A nanosheet of WMoS2Te2 (+3% in-plane biaxial strain) was studied in GGA-PBEsol, where its strain energy equals 21.55 meV atom⁻¹ and its mean in-plane 2D stress (positive = tensile) equals 3.521 N/m.
Within SevenNet-0 (machine-learned potential), Fe3Co2Mn [P-3m1] is found to have an E_f of -0.1 eV atom⁻¹.
Within GW (G0W0 from PBE), sodium metaniobate (NaNbO3) [R3m] (biaxially strained by +0.75% in the (0001) plane) is found to have a calculated minimum vertical band gap of 4.943 eV. Measurements on unstrained NaNbO3 (Pbcm) find a smallest direct gap of 4.45 eV (295 K, spectroscopic ellipsometry).
Bi3SbTe6 [R3m] was studied in HSEsol, where its calculated minimum vertical band gap equals 0.386 eV.
A nanosheet of Ge2SSe was studied in HSE06@PBE, where its electron affinity χ equals 3.1 eV.
SnSi2S6 [C2] was studied in MACE-MPA-0+D3(BJ) (machine-learned potential) (remark: without LO-TO splitting), where its top zone-centre optical mode equals 471 cm-1.
Within PBE+rVV10L, ScVMnOs [F-43m] (remark: doubtful) is found to have a volume of 14 Å³/atom.
zirconium titanate (ZrTiO4) [P21/m] was studied in PBE0, where its calculated minimum vertical band gap equals 5.158 eV. In the lab, ZrTiO4 (alloy, Pbcn) shows a band gap of 3.65 eV (diffuse reflectance at room temperature).
Within SevenNet-0 (machine-learned potential), Ba2ScNbO6 [Pmm2] is found to have an E_f of -3.1 eV atom⁻¹.
Within GGA-PBEsol, tritin tetranitride (Sn3N4) [I-43d] is found to have a calculated band gap of 0.3 eV. Experimentally, Sn3N4 (Fd-3m) has a band gap of 1.6 eV (powder, soft X-ray absorption and emission spectroscopy).
Within GGA-PBEsol, NaLaHfTiO6 [F-43m] is found to have an E_f of -3.1 eV atom⁻¹.
Within GGA-PBE, In7Ga [Cmmm] (uniaxially strained by +1.5% along [100], zero transverse strain) is found to have a calculated band gap of 0.0 eV.
Within GGA-PBE, titanium(IV) oxide(B) [C2/m] (biaxially strained by +1.6% in the (001) plane) is found to have a unit-cell parameter a of 12.47 Å, a lattice parameter b of 3.819 Å, a cell length c of 6.553 Å, a mass density of 3.561 g cm⁻³, a mean nearest-neighbour (NN) spacing of 1.874 Å and a min. O–1NN distance of 1.774 Å. As measured, TiO2 (C2/m) has a = 12.179, b = 3.741, c = 6.525 Å (powder, diffraction, on the paper's own axes). As measured, unstrained TiO2 (TiO2(B), monoclinic, C2/m) has a density of 3.73 g/cm³.
SrFeCO2 [P4/mmm] was studied in GGA-PBEsol, where its DOS near E_F (about ±0.2 eV) equals 0.360 states/eV per atom, its spin polarization P close to the Fermi level equals -1.72 % and its largest atomic spin magnetic moment equals 2.013 μ_B.
Within revPBE, hawleyite (cadmium(II) sulfide) (uniaxially strained by +1.5% along [111], zero transverse strain) is found to have a calculated minimum vertical band gap of 1.137 eV. As measured, unstrained CdS (sphalerite, F-43m) has a band gap of 2.42 eV (298 K).
NaZrS2 [R3m] was studied in PET-OMat-S (machine-learned potential), where its G_H equals 30.11 GPa, its Young's modulus (Voigt–Reuss–Hill average) equals 77.02 GPa, its elastic stiffness constant C11 equals 112.4 GPa, its elastic stiffness constant C12 equals 37.19 GPa, its elastic stiffness constant C13 equals 30.17 GPa and its elastic stiffness constant C33 equals 104.3 GPa.